First-principles data

* Ti2MoHfN4 (space group Pmm2, orthorhombic): PBEsol (remark: without LO-TO splitting) maximum zone-center phonon frequency (no LO-TO splitting) 694 cm^-1
* Rb2SrCdCl6 (space group Fm-3m): PBEsol+D3(BJ) average volume per atom 30.1 Å3/atom
* NbRhSi (space group F-43m): SevenNet-l3i5+D3(BJ) (machine-learned potential) Hill-averaged shear modulus GH 45.98 GPa, Hill-averaged Young's modulus 129.0 GPa, elastic stiffness coefficient c11 268.7 GPa, elastic stiffness coefficient c12 196.7 GPa, elastic stiffness coefficient c44 54.14 GPa, ν_VRH 0.403
* La2BCl (space group R-3m, rhombohedral): r²SCAN average DOS within approximately ±0.2 eV of the Fermi level 0.851 states/eV per atom, mean Fermi velocity ⟨vF⟩ 1.586 10⁵ m/s
* Al5P4As (space group I-4m2, tetragonal): PBEsol average volume per atom 20.9 Å3/atom
* TiLa2MgO6 (space group C2/m, monoclinic), ε_[001] = +1.2%, uniaxial: r²SCAN computed bandgap energy 3.63 eV
* RhCoF6 (space group R-3, rhombohedral): r2SCAN-L (remark: doubtful: it includes the strain energy of another functional's geometry) E_f -1.84 eV/atom
* wurtzite GaP (space group P63mc, hexagonal), biaxial ε∥ = -2.25%, (11-20) plane: QSGW computed bandgap energy 1.93 eV; vs experimental value: GaP (P63mc): band gap = 2.19 eV (nanostructure, film, 10 K, photoluminescence excitation)
* AgCuIn2S4 (space group I-4): PET-OMAD-S (machine-learned potential) average volume per atom 22.3 Å3/atom
* AlSb (space group F-43m, cubic), biaxial ε∥ = -1.2%, (001) plane: PBEsol computed bandgap energy 1.02 eV; vs experimental value: unstrained AlSb (zincblende, F-43m): band gap = 1.6 eV (0 K)
* InLaO3 (space group P63/mmc, hexagonal): M06 computed smallest valence-to-conduction band gap at the same k-point 4.273 eV
* ZnPd5 (space group Cmmm, orthorhombic): r2SCAN+SOC average DOS within approximately ±0.2 eV of the Fermi level 0.996 states/eV per atom
* SrSnF6 (space group Fm-3m): PBEsol E_f -3.08 eV/atom
* PbHgSe2 (space group P-4m2, tetragonal), biaxial ε∥ = +1%, (110) plane: PET-OMat-S (machine-learned potential) average volume per atom 35.8 Å3/atom
* Y2NiSi (space group Amm2): PBEsol average DOS within approximately ±0.2 eV of the Fermi level 0.853 states/eV per atom, mean Fermi velocity ⟨vF⟩ 2.263 10⁵ m/s, Hill-averaged shear modulus GH 36.06 GPa, Hill-averaged Young's modulus 94.39 GPa, ν_VRH 0.309, aggregate compressional wave velocity VP 4.946 km s⁻¹
* V3Mo2 (space group R-3m): HSE06 (remark: without LO-TO splitting) maximum zone-center phonon frequency (no LO-TO splitting) 283 cm^-1
* 1T-SiTe2, biaxial ε∥ = +1.2%, (0001) plane: r²SCAN average DOS within approximately ±0.2 eV of the Fermi level 0.420 states/eV per atom, mean Fermi velocity ⟨vF⟩ 4.579 10⁵ m/s
* WTiS2Se2 (space group Cm, monoclinic): GFN1-xTB (tight binding) (remark: doubtful: it relaxed to a cell whose proportions differ from the given one's by over 8%) average volume per atom 17.4 Å3/atom
* BiRh4Mn4Sb3 (space group P-43m, cubic): WC computed bandgap energy 0.00 eV
* Zn2MgSe3 (space group Cm, monoclinic): WC average volume per atom 24.2 Å3/atom
* AuK4Br2Cl (space group P2/m, monoclinic): PBEsol Hill-averaged shear modulus GH 7.76 GPa, Hill-averaged Young's modulus 19.88 GPa, ν_VRH 0.281, aggregate compressional wave velocity VP 2.769 km s⁻¹, aggregate shear-wave velocity VS 1.528 km s⁻¹
* PdPt2NiV2 (space group Pmm2, orthorhombic): r²SCAN ρ_calc 13.40 g/cm3, mean nearest-neighbour distance 2.585 Å, a-axis lattice constant 2.695 Å, lattice constant b 3.685 Å, cell parameter along the c axis 8.196 Å, average distance between Pt and its 12 nearest neighbours 2.695 Å
* In2AgSrGe (space group I4mm, tetragonal): PBEsol elastic stiffness coefficient c33 108.0 GPa, elastic stiffness coefficient c44 29.44 GPa, ν_VRH 0.329
* MoTiN (space group Pmn21, orthorhombic): HISS average DOS within approximately ±0.2 eV of the Fermi level 0.384 states/eV per atom